[BLYP] Sn3Ce (Pm-3m, no. 221): cell volume per atom = 28.9 Å³/atom; vs experimental value: volume 26.14 Å³/atom (diffraction)
[PBE+D3] Pt2Er Laves phase: cell volume per atom = 18.1 Å³/atom; vs experimental value: volume 18.11 Å³/atom (diffraction)